Compound & Space group & Theory & Average volume per atom [Å3/atom] & expt. \\
\hline
indium palladium bismuth antimonide InPd$_{4}$Bi$_{2}$Sb & Imm2 & PBEsol & 20.9 & - \\
SrSbO2Cl & Cmcm & SevenNet-0+D3(BJ) (machine-learned potential) & 18.8 & - \\
KNaLiRhH$_{6}$ & F-43m & mBEEF & 10.9 & - \\
Mo-Ir-Pt compound Mo$_{3}$IrPt$_{2}$ & P2/m & PET-OMAD-S (machine-learned potential) & 14.8 & - \\
Ag-Cu compound Ag$_{5}$Cu$_{3}$ & Pmm2 & MACE-MPA-0 (machine-learned potential) & 15.9 & - \\
yttrium aluminum nitride Y$_{3}$Al$_{2}$N$_{5}$ & Immm & r2SCAN & 12.4 & - \\
SrPb$_{2}$Te$_{2}$Se & C2/m & PBEsol & 32.6 & - \\
YAl & Pm-3m & HSE06 & 23.2 & - \\
LaTaN2O & P21/m & PBEsol & 17.2 & - \\
CeNiAl4 & Cmcm & HSE06 & 17.2 & volume 18.17 Å³/atom (diffraction) \\
cesium rubidium telluride CsRbTe$_{3}$ & Cmc2$_{1}$ & r2SCAN & 44.6 & - \\
YAuAgIn & F-43m & r²SCAN+rVV10 & 20.6 & - \\